Al3AsSb2 [P3m1] | MACE-MPA-0 (machine-learned potential) | Voigt–Reuss–Hill shear modulus 25.60 GPa | Young's modulus (Voigt–Reuss–Hill average) 66.83 GPa | elastic stiffness c11 90.12 GPa | elastic stiffness c12 41.19 GPa | elastic stiffness c13 36.20 GPa | elastic stiffness c33 107.5 GPa
aluminum antimonide (AlSb) [Cmc2_1], neutral antimony antisite on the aluminum site, under +1.2% of biaxial strain in the (11-20) plane, 32-atom cell | DFT-PBE | calculated largest eigenvalue gap in the neighborhood of the Fermi level 0.402 eV | calculated HOMO-LUMO gap 0.402 eV [measured: undoped AlSb (zincblende, F-43m): band gap = 1.65 eV]
potassium silver indium chloride (K2AgInCl6) [Fm-3m] | DFT (LDA) | atomic volume 26 Å³ per atom
Cu4O3 [I41/amd], neutral O vacancy (site 1 of 2), 28-atom cell | DFT-PBE | average outward movement of the atoms coordinating the defect site -0.097 Å | greatest distance moved by any host atom 0.263 Å
NbSSe [P-3m1] | optB86b-vdW (remark: doubtful) | mean density of states in a window of roughly ±0.4 eV centred on EF 0.687 states/eV per atom
zincite (OZn), neutral zinc vacancy, 36-atom cell | optB88-vdW (remark: doubtful: the moment doesn't fit the electron count, so bands are partly filled on this k-mesh) | total magnetic moment per cell 1.666 Bohr magnetons | maximum spin magnetic moment on a single atom 0.195 Bohr magnetons
titanium tantalum niobium nitride (TiTa2Nb2N5) [I4/mmm], neutral nitrogen vacancy (next to 1 Nb, 4 Ta and 1 Ti), 50-atom cell | DFT-PBEsol | average outward movement of the atoms coordinating the defect site -0.109 Å | greatest distance moved by any host atom 0.131 Å
yttrium cadmium sulfide (Y2CdS4) [I4_1/amd], substitutional thallium on the cadmium site, 1 in 4 | DFT-r2SCAN | cell length a 8.006 Å | unit cell dimension c 11.28 Å | average nearest-neighbor distance at the 4-coordinate dopant site 2.701 Å | volume change per atom 1.627 %
In2SSe [Pmn2_1] | DFT-PBEsol | longitudinal wave velocity of the polycrystalline aggregate 3.166 km/s | speed of sound (shear waves, polycrystal) 1.836 km/s | Debye temperature derived from elastic moduli 209.1 K
BiInAsSb [R3m], neutral As-on-Bi antisite, 28-atom cell | DFT-PBEsol | average outward movement of the atoms coordinating the defect site -0.221 Å | greatest distance moved by any host atom 0.259 Å
strontium hafnium antimonide (SrHfSb2) [R-3m], neutral antimony vacancy, 28-atom cell | r2SCAN+rVV10 | mean density of states in a window of roughly ±0.4 eV centred on EF 0.341 states/eV per atom
rhombohedral NaNbO3 [R3c], (11-20) facet, 8.2 Å film | BLYP (remark: doubtful: it includes the strain energy of another functional's geometry) | surface energy 0.9 J/m^2
Cd2STe [R3m], (11-20) facet, 6.7 Å film | PBE0@PBE | E_vac − E_VBM 6.4 eV
barium strontium telluride (BaSr3Te4) [Pm-3m] | DFT-PBE (remark: doubtful: it includes the strain energy of another functional's geometry) | mixing energy relative to BaTe and SrTe in the Fm-3m structure 21.79 meV/atom
scandium titanium nitride (ScTiN2) [P4/mmm] | DFT-PBEsol (remark: doubtful: it includes the strain energy of another functional's geometry) | mixing energy relative to ScN and TiN in the Fm-3m structure 23.92 meV/atom
S5SeTi6 [P-6m2] | GFN1-xTB (tight binding) | mean density of states in a window of roughly ±0.4 eV centred on EF 2.921 states/eV per atom
CoGeRuSi [P2_1], (001) facet, 14.1 Å film | MACE-MPA-0 (machine-learned potential) | surface energy 1.8 J/m^2
GeN8Si2Sn3 [Pm] | HSE06@PBE | calculated VBM–CBM gap 2.5 eV
δ-GaSe [P63mc], sheet, 3 layers | HSE06@PBE | calculated lowest direct bandgap 1.994 eV [measured: GaSe (P63mc): band gap = 2.3 eV (film, 3 layers, 77 K, scanning tunnelling spectroscopy)]
C2GePb3 [C222_1] | DFT-PBE | heat of formation 1.1 eV per atom
C2Li4N3P [Amm2], (110) facet, 8.0 Å film | DFT-PBEsol | average nearest-neighbor distance ⟨dNN⟩ 1.590 Å | slab thickness d between the centres of the outermost atoms 6.646 Å | minimum atomic pair distance r_min 1.218 Å
copper selenide (Cu3Se2) [Cmm2], substitutional phosphorus on the selenium site (8-fold site), 1 in 12 | DFT (LDA) | mean density of states in a window of roughly ±0.4 eV centred on EF 0.471 states/eV per atom
SSeW, neutral sulfur antisite on the selenium site in a sheet, 36-atom cell | rSCAN (remark: doubtful) | electron affinity 4.1 eV
Mn-Fe-Co compound MnFe2Co [P4mm] | LAK | calculated VBM–CBM gap 0.0 eV
zirconium tantalum carbide (ZrTa3C4) [Pm-3m], neutral carbon vacancy (next to 6 Ta), 32-atom cell, from the pure elements | DFT-PBEsol | defect formation energy 0.2 eV
hafnium tantalum niobium nitride (HfTaNb2N4) [P3m1], substitutional oxygen on the nitrogen site (next to 3 Hf and 3 Nb), 1 in 16 | MACE-MPA-0 (machine-learned potential) | substitution energy -1.0 eV
strontium titanium tin oxide (Sr2TiSnO6) [I4/m] | DFT-r2SCAN | atomic volume 13 Å³ per atom
WMo [Imma], (001) surface, 17.8 Å film | DFT-PBEsol | average nearest-neighbor distance ⟨dNN⟩ 2.683 Å | slab thickness d between the centres of the outermost atoms 15.46 Å | minimum atomic pair distance r_min 2.626 Å
L10 AuPd [P4/mmm] | PET-MAD-S 1.6 (machine-learned potential) | atomic volume 16 Å³ per atom
strontium gallium nitride (Sr3GaN3) [P6_3/m], (0001) facet, 5.4 Å film | DFT-PBE (remark: doubtful: it includes the strain energy of another functional's geometry) | surface energy 0.5 J/m^2
tetragonal scheelite IKO4, (001) facet, 13.0 Å film | DFT (LDA) (remark: doubtful: it includes the strain energy of another functional's geometry) | surface energy 0.3 J/m^2
S3Sb2, sheet | DFT (LDA) | electron affinity 4.6 eV